Within DFT (r2SCAN), a sheet of GaSnSbS$_4$ is found to have an average nearest-neighbor distance ⟨d$_{NN}$⟩ of 2.644 Å, a distance between the outermost atomic planes of 9.534 Å, a lattice constant a of 3.805 Å and a mean distance between the gallium site and the 6 closest atoms of 2.589 Å.

Within DFT (PBE), LaYNb2O8 in C2 (+2.25% shear strain between [001] and [010]) (remark: doubtful) is found to have an electron band mass of 1.47 m0.

AgCrMn$_3$O$_8$ in C2/m was studied in DFT (r2SCAN), where its net magnetization equals 0.00 μB per atom.

Within DFT (PBEsol), LiCNi$_3$ in Pm$\bar{3}$m (remark: doubtful: it includes the strain energy of another functional's geometry) is found to have a ΔE$_f$ of -0.06 eV/atom.

Within r²SCAN+D3(BJ), GeSiAs$_2$Cl$_2$ in Pmm2 (remark: doubtful) is found to have a DOS within ~0.2 eV of E$_F$ of 0.351 states/eV per atom.

Within DFT (PBEsol), half-Heusler TiCoSb in F-43m (-2% biaxial strain in the (111) plane) is found to have a wavenumber of the lowest-lying optical phonon at the Brillouin zone centre (negative if imaginary) of 244.5 cm^-1, a ⟨ε$_∞$⟩ of 19.61 and an isotropically averaged refractive index n(λ → ∞) of 4.429.

A sheet of WMoTe4 was studied in Stillinger-Weber (force field), where its mean in-plane stiffness (2D Young's modulus) equals 82.15 N/m.

Within DFT (PBEsol), chalcopyrite MgSiN$_2$ (+2% axial strain in the [110] direction) is found to have an average volume per atom of 10.7 Å³ per atom.

AlGaN2 in P3m1 was studied in DFT-LDA, where its average volume per atom equals 10.7 Å³ per atom.

LiGa in Fd$\bar{3}$m was studied in DFT (PBE), where its average volume per atom equals 15.6 Å³ per atom. In experiments on it, the volume is 14.67 Å³/atom (diffraction).

Ba$_2$ZrPbO$_6$ in P4/mmm was studied in DFT (PBE), where its average volume per atom equals 16.0 Å³ per atom.

Within DFT (PBEsol), Li$_2$InSn in Fm$\bar{3}$m (P = 2 GPa) (remark: without LO-TO splitting) is found to have a highest optical phonon frequency at Γ of 312 cm^-1.